PBEsol+U run on rutile-type cobalt(II) fluoride, (001) in-plane biaxial strain of -1.2% finished: largest single-site spin moment (m_max) = 2.742 μ_B, strain energy per atom = 1.583 meV atom⁻¹, ⟨σ_∥⟩ (tension positive) = -1.847 GPa; vs expt.: unstrained CoF2 (P42/mnm): ordered moment = 2.57 μB (for Co, at a low temperature)
WC run on MnSe (manganese selenide) (R-3m) finished: largest single-site spin moment (m_max) = 4.182 μ_B
PBEsol+U run on Ni2GeO4 (nickel germanate) (Fd-3m) finished: largest single-site spin moment (m_max) = 1.677 μ_B; vs expt.: ordered moment = 2.2 μB (spinel, for Ni, neutron diffraction)
GGA-PBEsol run on grattarolaite (Fe3PO7) (remark: not the ground state) finished: largest single-site spin moment (m_max) = 4.045 μ_B; vs expt.: ordered moment = 4.3 μB (rhombohedral, non-centrosymmetric, powder, for Fe)
PBE+U run on Gd6Pt13Ge4 (Im-3m) finished: largest single-site spin moment (m_max) = 6.900 μ_B
PBEsol+U run on MgCdCr4Se8 (F-43m), spins ferromagnetic finished: largest single-site spin moment (m_max) = 3.186 μ_B
r²SCAN run on GdGaO3 (gadolinium orthogallate) (C2/m) finished: largest single-site spin moment (m_max) = 6.852 μ_B
HSEsol run on N4 V1 Zn4 (P-43m) finished: largest single-site spin moment (m_max) = 1.157 μ_B
HSE run on CsMnAs2Te7 (C2) finished: largest single-site spin moment (m_max) = 3.821 μ_B
HSE run on Cl1 I1 Mn1, sheet (remark: not the ground state) finished: largest single-site spin moment (m_max) = 4.530 μ_B
GGA-PBEsol run on Ni1 Sb1 Sc1 (F-43m), same cell size and shape as LuNiSb finished: largest single-site spin moment (m_max) = 0.000 μ_B, Poisson's ratio ν_H in the Hill approximation = 0.208, v_L (polycrystal) = 5.077 km/s, aggregate shear-wave velocity V_S = 3.083 km/s, elastic Debye temperature θ_D = 376.0 K
GGA-PBEsol run on Fe3 Ni1 Pt1 (P4mm), uniaxial [001] strain of +2.4%, laterally clamped finished: largest single-site spin moment (m_max) = 2.794 μ_B, tension-positive uniaxial stress = 6.098 GPa
DFT-LDA run on Hf1 Mn1 O6 Sr2 (I4/m) finished: largest single-site spin moment (m_max) = 2.350 μ_B
PBE+U run on Ga1 Gd1 Ge5 Mn6 (P6mm) finished: largest single-site spin moment (m_max) = 7.030 μ_B
r²SCAN run on TiTaO4 (P-421m), -2.25% biaxial strain in the (001) plane, other dimensions held finished: largest single-site spin moment (m_max) = 0.775 μ_B, strain energy per atom = 20.77 meV atom⁻¹, ⟨σ_∥⟩ (tension positive) = -13.09 GPa
GGA-PBE run on Mg4NiCu (P6222) finished: largest single-site spin moment (m_max) = 0.000 μ_B